Calculated properties

- Pb6ZnSTe6 in R3m: WC (remark: doubtful: it includes the strain energy of another functional's geometry) E_form -0.37 eV per atom
- Cu5NiRh in Cm: PET-OMat-S (machine-learned potential) E_form 0.04 eV per atom
- BiSnMg8Ba4As6 in I-42m: PBEsol E_form -0.64 eV per atom
- AlAuIn5N7 in R3m: PET-OMAD-S (machine-learned potential) E_form 0.22 eV per atom
- In2AlGa3Zn2 in Immm: LDA E_form 0.12 eV per atom
- Cd4PbSe5 in I4/mmm: PBEsol E_form -0.46 eV per atom
- Pt3PdIn2 in P4/mmm: LDA E_form -0.28 eV per atom
- Pt3CrTe8 in C2/m: BEEF-vdW (remark: doubtful: it includes the strain energy of another functional's geometry) E_form -0.29 eV per atom
- Pb4ZnS5 in R-3m: HSE06 E_form -0.52 eV per atom
- Zn3STe2 in C222: PBEsol E_form -0.35 eV per atom
- AuV in P21/m: RPA@PBEsol (remark: doubtful: it includes the strain energy of another functional's geometry) E_form -0.03 eV per atom
- Ta2NiH12 in P-1: MS-PBEl (remark: doubtful: it includes the strain energy of another functional's geometry) E_form 0.25 eV per atom
- Ag5F4Br in I4/m: MS0 (remark: doubtful: it includes the strain energy of another functional's geometry) E_form -0.78 eV per atom
- Bi3La6PS2 in C2/m: HSE06 E_form -1.70 eV per atom
- Be8HfNb3 in Fmmm: r2SCAN-L (remark: doubtful: it includes the strain energy of another functional's geometry) E_form -0.21 eV per atom
- Mo3SnS2Te6 in P3m1: rev-vdW-DF2 E_form -0.32 eV per atom
- Cd4AgCu3Hf4Mg4 in P-43m: optB88-vdW (remark: doubtful: it includes the strain energy of another functional's geometry) E_form -0.04 eV per atom
- Ag3K2CsC6 in C2/m: r2SCAN E_form 0.27 eV per atom
- TaV4C5 in I4/m: MS0 (remark: doubtful: it includes the strain energy of another functional's geometry) E_form -0.40 eV per atom
- Cd6HgS3Se4 in R3m: SOGGA (remark: doubtful: it includes the strain energy of another functional's geometry) E_form -0.40 eV per atom
- GaNbHf2 in Cmcm: LDA (remark: doubtful: it includes the strain energy of another functional's geometry) E_form -0.27 eV per atom
- SnZnCu2S4 in Ama2: MACE-MPA-0 (machine-learned potential) E_form -0.46 eV per atom; vs measured: SnZnCu2S4 (I-4): formation enthalpy -467.6 kJ/mol
- Bi2O5 in C2/c: MACE-MPA-0 (machine-learned potential) E_form -0.82 eV per atom
- AlRbSe2O8 in P-3m1: PBEsol+D3 (remark: doubtful: it includes the strain energy of another functional's geometry) E_form -1.09 eV per atom
- Tl5Ti4Sc in P4/mmm: PET-OMat-S (machine-learned potential) E_form 0.05 eV per atom
- Fe9Se8 in Fm-3m: PBEsol (remark: doubtful) E_form -0.22 eV per atom
- ZnPdAg3 in Cm: r2SCAN E_form -0.10 eV per atom
- TiPbO3 in R-3c: LAK (remark: doubtful: it includes the strain energy of another functional's geometry) E_form -2.65 eV per atom; vs measured: TiPbO3 (macedonite, P4mm): formation enthalpy -1198.7 kJ/mol (298.15 K)
- Au2KP in I-42d: MACE-MPA-0 (machine-learned potential) (remark: doubtful) E_form -0.37 eV per atom
- Ir3Ti5 in Im-3m: HSE06 E_form -0.84 eV per atom
- NbRh3 in P63/mmc: RPA@r2SCAN E_form -0.56 eV per atom
- In2Au4Ba3 in C2/m: PBEsol E_form -0.63 eV per atom